First-principles data

O9Rh2Sr3 [R-3c] by r2SCAN meta-GGA → computed band gap 0.98 eV
LaPSeSr [P4/mmm] by HSE06 hybrid DFT → computed least direct gap 0.65 eV, computed band gap with spin-orbit coupling 0.59 eV, density 4.82 g/cm³, energy above competing phases 69 meV/atom
C4Sn3Zr6 [P63/mmc] by r2SCAN meta-GGA → volume 17.1 Å³/atom
Ir16LiO48Sr7 [Cm] by r2SCAN meta-GGA → formation energy -1.34 eV/atom
Al12Cd4Mg13 [I-43m], pH: 10 by a Pourbaix diagram (r2SCAN, with tabulated energies of ions and oxides) → driving force to decompose in water at pH 10 and −0.8 V 1.97 eV per atom, share of its atoms other than O and H that dissolve or leave as gas at pH 10 and −0.8 V 34 %, volume of the solids with oxygen that it turns into at pH 10 and −0.8 V, over its own 1.1
H2SiCO [I212121] by r2SCAN+rVV10 → density 2.03 g/cm³, energy above competing phases 50 meV/atom, cohesive energy 5.07 eV/atom
UZr3C4 [I4/mmm], (100) surface by RPBE → adsorption energy of N by RPBE -0.48 eV
C4Cl3Hf6Pt(001) surface [C2/m] by the study of adsorption in HSE06+D4 (starting from r2SCAN's structures) → adsorption energy of H by HSE06+D4 0.55 eV
Ag12Ba2Mg2Pd3(0001) surface [R-3m] by r2SCAN meta-GGA → surface energy 0.86 J/m2
Mg10N24OTeW6Zn10 [P3] by r2SCAN meta-GGA → electronic permittivity by r2SCAN 5.58
La2SnO [P21/c], (001) surface by r2SCAN meta-GGA → surface energy 0.80 J/m2
Sr3Al2F12 [Ia-3d], (100) surface by r2SCAN meta-GGA → surface energy 0.45 J/m2
Ba2SrFe2O6 [I4/mmm] by r2SCAN+U → density 5.78 g/cm³, energy above competing phases -17 meV/atom
C3Pd2Ta4(0001) surface [P-3m1] by RPBE → adsorption energy of CO by RPBE -0.75 eV
Hf4Te5Tl [P-6m2] by r2SCAN+rVV10 (remark: with spin-orbit coupling) → energy above competing phases 37 meV/atom
MgS2Ti(11-28) surface [P63/mmc] by r2SCAN meta-GGA → surface energy 0.96 J/m2
Al2Ge3O9 [P321] by a search for surface states (r2SCAN) (remark: may differ on a face or cut of like energy) → computed semilocal surface band gap 2.35 eV
CaB2C2 [I4/mcm] by r2SCAN+rVV10 → bulk modulus 145 GPa
Ge2Si [Pmma] by r2SCAN meta-GGA → magnetic moment 0.00 μB/atom
Ta7Nb2Au4C6 [P2/m] by r2SCAN meta-GGA → volume 13.9 Å³/atom
In2Mg(103) surface [I4/mmm] by r2SCAN+rVV10 → surface energy 0.58 J/m2
La12Mo11O36 [P-1], ion: Cu, by: interstitial, directions: 1 by r2SCAN+U (on a learned potential's structures, which DFT didn't relax again where its forces were small, with any size correction from that potential's own relaxations) → migration barrier for interstitial Cu along the easiest path 3.42 eV
Be4TeSe3 [Pmn21] by HSE06 hybrid DFT → computed least direct gap 3.68 eV, density 4.54 g/cm³, energy above competing phases 28 meV/atom
GeO6Ti2 [P42/mnm], neutral point defect V_O, under oxygen-rich conditions by r2SCAN meta-GGA → formation energy 4.41 eV
AlRu4SiTi2 [P4/mmm] by r2SCAN meta-GGA → bulk modulus 245 GPa
Sr-åkermanite (MgO7Si2Sr2) by r2SCAN+U, scaled to measurement → energy of Mn²⁺'s emission from r2SCAN+U 2.35 eV
SrCaY8Th2C15 [P2/m] by DFT (PBEsol) → shear modulus 49 GPa, Young's modulus 125 GPa
Ti7In2Ga2B8 [Pmn21] by r2SCAN meta-GGA → shear modulus 111 GPa, Young's modulus 272 GPa
NTa(10-11) surface [P63/mmc] by r2SCAN meta-GGA → work function 4.05 eV [measured: NTa (phase not stated): work function = 4.3 eV (film, approximate, gate metal)]
In2SSc2 [R-3m] by HSE06 hybrid DFT → computed band gap 0.00 eV
Gd2O7Pd2 [Imma] by r2SCAN meta-GGA → formation energy -2.02 eV/atom
Ag2CuHf2NaO6 [C2/m] by r2SCAN meta-GGA → magnetic moment 0.00 μB/atom